Simulation summary

| Compound | Symmetry | Case | Method | Remark | Result | observed |
|---|---|---|---|---|---|---|
| NaBiTi<sub>2</sub>O<sub>6</sub> | P4/mmm, #123 | - | SevenNet-l3i5 (machine-learned potential) | - | VRH shear modulus G 76.02 GPa; E<sub>Hill</sub> 200.1 GPa; single-crystal elastic constant C11 286.3 GPa; single-crystal elastic constant C12 114.2 GPa; single-crystal elastic constant C13 130.7 GPa; single-crystal elastic constant C33 307.8 GPa | - |
| LiCo<sub>2</sub>Sn | Fm-3m, #225 | - | DFT-r2SCAN | - | ΔH<sub>f</sub> 0.1 eV atom⁻¹ | - |
| shandite-type Ni3Sn2S2 | R-3m | - | vdW-DF2 | - | DOS within ~0.2 eV of E<sub>F</sub> 0.449 states/eV per atom | - |
| NbRuCoAl | P4mm, #99 | under uniaxial strain of +2% in the [001] direction | SevenNet-0 (machine-learned potential) | doubtful: it relaxed to a cell whose proportions differ from the given one's by over 8% | volume 14 A^3/atom | - |
| ordered AlSe<sub>0.5</sub>S<sub>0.5</sub> | R3m, #160 | at a pressure of 1.5 GPa | DFT (LDA) | - | CBM effective mass 0.41 m_e | - |
| InAlO3 | R32 | - | DFT-r2SCAN | - | incompressibility 213 GPa | - |
| hcp Pd | P63/mmc | - | EAM (force field) | - | single-crystal elastic constant C44 36.23 GPa; ν (Hill average) 0.381; longitudinal wave velocity of the polycrystalline aggregate 4.683 km/s; v<sub>t</sub> (polycrystal) 2.051 km/s; Debye temperature from elastic constants 280.6 K | Pd (Fm-3m): longitudinal speed of sound 4.68 km/s, Debye temperature 274 K (bulk value); Pd (fcc, Fm-3m): Poisson's ratio 0.39, transverse speed of sound 1900 m/s |
| GaAl<sub>2</sub>N<sub>3</sub> | I-4m2, #119 | - | PET-MAD-S 1.6 (machine-learned potential) | - | single-crystal elastic constant C44 180.4 GPa | - |
| matlockite-type BaFCl | - | - | PET-MAD-S 1.6+D3(BJ) (machine-learned potential) | - | volume 23 A^3/atom | volume 23.56 Å³/atom (diffraction) |
| alpha′-Ag3In | Pm-3m | - | DFT (LDA) | doubtful: it includes the strain energy of another functional's geometry | relative energy E<sub>rel</sub> (reference: P-6m2 structure) -95.39 meV per atom | - |
| PbSiGe<sub>2</sub> | P-4m2, #115 | cell parameters taken from SnSiGe<sub>2</sub> | DFT-PBEsol | - | lowest ω<sub>opt</sub>(Γ) (< 0 if imaginary) 35.63 1/cm | - |
| AuAlSSe | Pmm2, #25 | - | PBE+D3(BJ) | - | theoretical density 6.731 g/cc; nearest-neighbor distance averaged over all atoms 2.513 Å; lattice parameter a 3.909 Å; b lattice parameter 4.014 Å; c 5.267 Å; avg. NN distance at the Al site (8 neighbors) 2.673 Å | - |
| ScBN<sub>2</sub> | Pmmn, #59 | - | MACE-MPA-0 (machine-learned potential) | doubtful: it relaxed to a cell whose proportions differ from the given one's by over 8% | volume 10 A^3/atom | - |
| tetragonal LaC<sub>2</sub> | I4/mmm, #139 | under uniaxial strain of +1.6% in the [001] direction | DFT-r2SCAN | - | DOS within ~0.2 eV of E<sub>F</sub> 0.338 states/eV per atom; average band velocity magnitude at E<sub>F</sub> 7.375 10⁵ m/s; strain energy per atom 4.401 meV per atom; σ (uniaxial, tension positive) 4.971 GPa | - |
| ordered NbSSe<sub>0.5</sub>Te<sub>0.5</sub> | P3m1, #156 | - | PET-OMAD-S (machine-learned potential) | doubtful: it includes the strain energy of another functional's geometry | ΔH<sub>f</sub> -0.9 eV atom⁻¹ | - |
| BaLaCo<sub>2</sub>O<sub>6</sub> | P4/mmm, #123 | biaxial ε<sub>∥</sub> = +2%, (001) plane | MACE-MPA-0 (machine-learned potential) | - | strain energy per atom 3.302 meV per atom; mean in-plane stress σ<sub>∥</sub> (positive = tensile) 2.112 GPa | - |
| ordered Mg<sub>0.5</sub>Zn<sub>0.5</sub>O | Pmc2<sub>1</sub>, #26 | under uniaxial strain of -1% in the [100] direction | DFT-PBEsol | - | strain energy per atom 0.462 meV per atom; σ (uniaxial, tension positive) -1.237 GPa | - |
| K<sub>2</sub>WCl<sub>6</sub> | Fm-3m, #225 | - | DFT (LDA) | - | volume 23 A^3/atom | - |
| ordered InSe<sub>0.5</sub>S<sub>0.5</sub> | R3m, #160 | strained +1.12% in shear between [1-100] and [0001] | HSE06@PBE | - | calculated lowest direct bandgap 0.936 eV | - |
| beta-Sn<sub>3</sub>N<sub>4</sub> | - | - | MACE-MPA-0 (machine-learned potential) | - | incompressibility 128 GPa | Sn3N4 (Fd-3m): bulk modulus 158 GPa (powder, high-pressure X-ray diffraction in argon) |
| D022 MoAl<sub>3</sub> | - | under uniaxial strain of +0.8% in the [110] direction | DFT-r2SCAN | - | DOS within ~0.2 eV of E<sub>F</sub> 0.687 states/eV per atom; average band velocity magnitude at E<sub>F</sub> 3.502 10⁵ m/s; strain energy per atom 0.837 meV per atom; σ (uniaxial, tension positive) 2.361 GPa | - |
| KHgSb | P6<sub>3</sub>/mmc, #194 | - | DFT (LDA) | - | lowest ω<sub>opt</sub>(Γ) (< 0 if imaginary) -31.87 1/cm | - |
| ordered SnMoS<sub>1.5</sub>Te<sub>2.5</sub> | Pm, #6 | - | r2SCAN+D3(BJ) | - | calculated VBM–CBM gap 0.0 eV | - |
| GaAl2P3 | I-4m2 | +2% biaxial strain in the (100) plane | GFN1-xTB (tight binding) | - | volume 22 A^3/atom | - |